Calculated properties

DFT (PBE) run on (100) CsFeMoP2 surface (I-4m2), 7.9 Å thin film finished: magnetic moment = 0.57 μB per atom
r2SCAN meta-GGA run on cobalt(II) selenide (CoSe) (P63/mmc) (remark: doubtful: it includes the strain energy of another functional's geometry) finished: formation energy = -0.08 eV per atom; vs measured: formation enthalpy -14.6 kcal/mol (298 K)
PET-MAD-S 1.6 (machine-learned potential) run on Hf3Ti (Imm2) finished: energy of mixing from Hf and Ti in the P63/mmc structure = 32.75 meV/atom
SevenNet-0 (machine-learned potential) run on NaLiAl2O4 (C2221) finished: bulk modulus = 80 GPa
DFT (PBE) run on dhcp aluminum, H_i⁰, relative to the pure elements, supercell of 48 atoms finished: formation energy = 0.66 eV
DFT (PBE) run on GeO4PbSr (P212121), F_O (site 1 of 4), on 1 of 16 sublattice sites finished: lattice constant a = 6.131 Å, lattice constant b = 7.347 Å, lattice constant c = 10.27 Å, mean distance from the doped site to its nearest neighbour = 2.335 Å, change in volume per atom = 1.568 %
DFT (PBEsol) run on NiTi2 (Fm-3m), (111) surface, 13.3 Å film finished: mean distance to the nearest neighbour = 2.480 Å, distance between the film's outermost nuclei = 11.52 Å, shortest distance between two atoms = 2.469 Å
DFT (PBE) run on ordered CdTe0.75Se0.25 (P-43m), Sb_Te, on 1 of 12 sublattice sites finished: lattice constant a = 6.511 Å, mean distance from the doped site to its 4 nearest neighbours = 2.787 Å, change in volume per atom = -0.152 %
DFT (PBE) run on Mg6O12SeTe (R-3) finished: computed band gap = 2.63 eV
PW91 run on (100) ordered Si0.5Ge0.5 surface (I-4m2), 3.9 Å layer with hydrogen surface passivation finished: electron affinity = 2.91 eV
rev-vdW-DF2 run on S3Se2TeW3 (Cm) finished: formation energy = -0.65 eV per atom
PBE+U+D3(BJ) run on Cu2GaInO4 (P-3m1), Pb_Ga, on 1 of 4 sublattice sites (remark: doubtful) finished: net spin moment of the cell = 0.124 μB, largest spin moment on one atom = 0.023 μB
PBE0@PBE run on magnesium sulphide (MgS) (P63mc) finished: computed smallest direct gap = 5.220 eV
PW91 run on Ir2Sr (Fd-3m) (remark: doubtful: the average over energy may be far from the value at the Fermi level itself, and can even change the other way) finished: density of states within about 0.4 eV of the Fermi level = 0.995 states/eV per atom
WC run on (0001) Cu2P2Zr surface (P-3m1), 18.2 Å thin film (remark: doubtful: it includes the strain energy of another functional's geometry) finished: surface energy = 0.79 J/m²
revTPSS run on Li2N2Sn (P-3m1) finished: computed band gap = 1.81 eV
DFT-LDA run on (10-10) B4 zinc(II) oxide surface, 8.5 Å thin film (remark: doubtful: it includes the strain energy of another functional's geometry) finished: surface energy = 1.04 J/m²
revPBE run on vanadium(III) oxide chloride (VOCl), Se_Cl in a sheet, doped with 25% selenium (remark: doubtful) finished: work function = 5.23 eV
RPBE run on baddeleyite-type NNbO (P21/c) finished: computed band gap = 1.66 eV; vs measured: NNbO (P21/c): optical gap 2.1 eV (at an unstated temperature, on a film)
DFT (PBEsol) run on AlN3ScY (P3m1), V_Y⁰, relative to the pure elements, supercell of 24 atoms finished: formation energy = 7.94 eV
rVV10 run on germanium carbide (GeC) (P3m1), B_C (site 4 of 5), on 1 of 20 sublattice sites (remark: doubtful: it includes the strain energy of another functional's geometry) finished: substitution energy = 0.54 eV
DFT (PBEsol) run on indium(III) phosphide (InP), film with its surfaces parallel to the (110) planes, t ≈ 8 Å, outermost P atoms replaced with Sb finished: computed smallest direct gap = 0.599 eV
r2SCAN meta-GGA run on LaSH (P4/nmm), (100) surface, 16.3 Å film finished: distance between the film's outermost nuclei = 14.67 Å, shortest distance between two atoms = 2.352 Å
PW91 run on (100) orthorhombic tungsten diphosphide surface, 9.5 Å thin film finished: computed band gap = 0.00 eV; vs measured: bulk WP2 (Cmc21): band gap 0 eV (a metal, no gap)